First-principles data

GGA-PBEsol predicts that MoInO₄ [Cmmm, orthorhombic] has a B0 of 198 GPa.

HSE03+SOC gives ZnInGa [C2/m, monoclinic] an average DOS within approximately ±0.2 eV of the Fermi level of 0.313 states/eV per atom.

GGA-PBEsol predicts that rutile-type nickel fluoride has a maximum spin magnetic moment on a single atom of 1.596 Bohr magnetons. As measured, NiF2 (P42/mnm) has an ordered moment of 1.99 μB (rutile, powder, for Ni, neutron diffraction).

HISS predicts that Pb substituting for Ni (site 2 of 2) in La4Ni3O8 [I4/mmm] (1 in 6) has a total magnetization of the cell of 4 Bohr magnetons and a maximum spin magnetic moment on a single atom of 0.892 Bohr magnetons.

HSE predicts that a (100) slab of LaZrSi [P4/nmm, tetragonal] (4.3 Å thick film) has an average DOS within approximately ±0.2 eV of the Fermi level of 0.914 states/eV per atom.

HSE gives the (101) surface of Cu2SiSe4 [I-42m] (4.7 Å film) a workfunction of 6.1 eV.

HISS+SOC predicts that a (11-20) film of CsPtF6 (about 8 Å thick (on the ordered crystal's own axes), with Cl for the outermost F) has a theoretical electronic band gap of 0.0 eV.

SevenNet-0 (machine-learned potential) gives TiAlO₃ [Pnma, orthorhombic] a GH of 88.53 GPa, an aggregate Young's modulus Y (VRH) of 232.4 GPa, a highest phonon frequency at q = 0 for the cell used in the calculation of 682.9 cm-1, an alloy formation enthalpy from the Pbcn parent compounds Al₂O₃ and Ti₂O₃ of 63.22 meV per atom, a Poisson's ratio (Hill) of 0.312 and a longitudinal acoustic velocity (polycrystalline average) of 8.579 km/s.